We ran MACE-MPA-0 (machine-learned potential) on Pb6HgZnSe8 (space group P2/m) (+2.4% biaxial strain in the (001) plane) and found that its volume is 31 Å³/atom.
When ordered Sc0.75Al0.25N (space group Pm, no. 6) (under biaxial strain of -3% in the (010) plane) is calculated with SevenNet-l3i5 (machine-learned potential) (remark: doubtful), the energy relative to the unstrained cell is 9.845 meV/atom and the mean in-plane stress, positive in tension is -4.453 GPa.
When LaRu2Ge2 (space group I4/mmm, no. 139) (under biaxial strain of +2% in the (110) plane) is calculated with DFT (PBEsol), the strain normal to the (110) plane is -1.165 %.
When GaIn6P7 (space group R3m, no. 160) (under biaxial strain of -2.4% in the (0001) plane) is calculated with PBE0, the calculated band gap is 2.1 eV.
When LaYO3 (space group P3m1) (+1% uniaxial strain along [11-20]) is calculated with GW (G₀W₀@PBE), the calculated band gap is 5.5 eV.
We ran DFT (PBEsol) on TiNiGeSi (space group Pm, no. 6) (under biaxial strain of -0.8% in the (001) plane) and found that its volume is 14 Å³/atom.
We ran DFT-LDA on Ta2Hf3Si (space group P63/mmc, no. 194) and found that its density of states within about 0.4 eV of the Fermi level is 0.827 states/eV per atom.
We ran PET-OMat-S+D3(BJ) (machine-learned potential) on gamma-Si3N4 (space group Fd-3m) (+1.2% biaxial strain in the (001) plane) and found that its volume is 8 Å³/atom. In experiments on unstrained Si3N4 (P63/m), the volume is 10.39 Å³/atom (200 K, diffraction).
When Ta2WRu (space group P4/mmm, no. 123) (uniaxial strain ε = +1.5% along [110]) is calculated with DFT (PBEsol), the volume is 16 Å³/atom.
When CaNi4PbSi2 (space group P-6m2) is calculated with SevenNet-0 (machine-learned potential), the shear modulus (Hill average) is 28.39 GPa, the Young's modulus (Hill average) is 75.90 GPa, the elastic constant C11 is 159.7 GPa, the elastic constant C12 is 90.12 GPa, the elastic constant C13 is 46.10 GPa and the elastic constant C33 is 80.70 GPa.
When MoSb (space group P-6m2, no. 187) is calculated with LAK, the resistivity times mean free path, ρλ (in the basal plane) is 16.08 10⁻¹⁶ Ω m² and the resistivity times mean free path, ρλ (along c) is 14.55 10⁻¹⁶ Ω m².
When GaAs (space group Fm-3m, no. 225) (lattice fixed to that of InAs) is calculated with RPBE, the calculated band gap is 0.0 eV. In experiments on unstrained GaAs (phase not stated), the band gap is 1.43 eV (E0 gap).
We ran r2SCAN meta-GGA on Pb3Mn2Si4O14 (space group P321, no. 150) and found that its largest spin moment on one atom is 3.660 μB.
When NbMn2Al (space group Fm-3m, no. 225) (lattice fixed to that of VMn2Al) is calculated with r2SCAN meta-GGA, the net magnetic moment is 0.5 μB/atom.
We ran DFT (PBE) on Fe (space group I4/mmm, no. 139) (under biaxial strain of -2.4% in the (110) plane) and found that its strain normal to the (110) plane is 2.540 %.
We ran PBE0@PBE on ZnHfO3 (space group R3c) and found that its calculated band gap is 5.9 eV.
We ran SevenNet-l3i5 (machine-learned potential) on NaCuNb2O6 (space group R3, no. 146) and found that its elastic constant C44 is 31.16 GPa, its Poisson's ratio (Hill average) is 0.377, its longitudinal speed of sound in a polycrystal is 5.926 km/s, its transverse speed of sound in a polycrystal is 2.631 km/s and its elastic Debye temperature is 386.5 K.
We ran PET-OMAD-S (machine-learned potential) on TaNbSb2 (space group Pc) and found that its volume is 21 Å³/atom.
When CaZnO2 (space group P-4m2) is calculated with DFT (PBE) (remark: without LO-TO splitting), the highest zone-center phonon frequency is 515 cm-1.
When In2ZrN2S2 (space group P-6m2) (at 2 GPa) is calculated with DFT (PBE), the change in volume is -1.758 %.
When LaIrIn5 (space group P4/mmm, no. 123) (under biaxial strain of +1.6% in the (001) plane) is calculated with LDA (VWN)+SOC, the density of states within about 0.2 eV of the Fermi level is 0.349 states/eV per atom.
When TlReS4 (space group I41/amd, no. 141) is calculated with DFT (PBE), the volume is 32 Å³/atom.
When ordered AuCl0.5Br0.5 (space group Amm2, no. 38) is calculated with DFT (PBEsol), the volume is 21 Å³/atom.
When YCuOS (space group Pmm2, no. 25) is calculated with r2SCAN meta-GGA, the calculated smallest direct gap is 0.606 eV.